[PBE+U] monoclinic CuGdS2 (No. 14): V/N = 19.2 Å^3/atom [experiment: volume = 18.79 Å³/atom (diffraction)]
[PET-OMat-S (machine-learned potential)] orthorhombic Cd2Hg3Se2Te3 (No. 44): V/N = 34.1 Å^3/atom
[PET-OMat-S+D3(BJ) (machine-learned potential)] tetragonal HfO10Zr4 (No. 87): V/N = 10.9 Å^3/atom
[DFT-LDA] orthorhombic BiMnSn (No. 69), -2.25% biaxial strain parallel to (010): V/N = 20.4 Å^3/atom
[PET-OMat-S (machine-learned potential)] orthorhombic AlGaNP (No. 25): V/N = 15.5 Å^3/atom
[Stillinger-Weber (force field)] Cd2ZnSe3 (I-4m2): V/N = 25.9 Å^3/atom
[SevenNet-l3i5+D3(BJ) (machine-learned potential)] monoclinic O5SbTa (No. 10): V/N = 13.9 Å^3/atom
[DFT (PBEsol)] Cu3Au-type Pt3Sn: V/N = 16.0 Å^3/atom [experiment: volume = 16.00 Å³/atom (diffraction)]
[r2SCAN+rVV10] tetragonal CdCu2 (No. 139): V/N = 14.2 Å^3/atom
[rSCAN] trigonal AuNi2PtSi2 (No. 156): V/N = 14.0 Å^3/atom
[DFT-LDA] Ti (Im-3m): V/N = 15.8 Å^3/atom [experiment: volume = 17.68 Å³/atom (298 K, diffraction)]
[r2SCAN meta-GGA] L12 FePt3 (remark: not the ground state): V/N = 14.7 Å^3/atom [experiment: volume = 14.42 Å³/atom (diffraction)]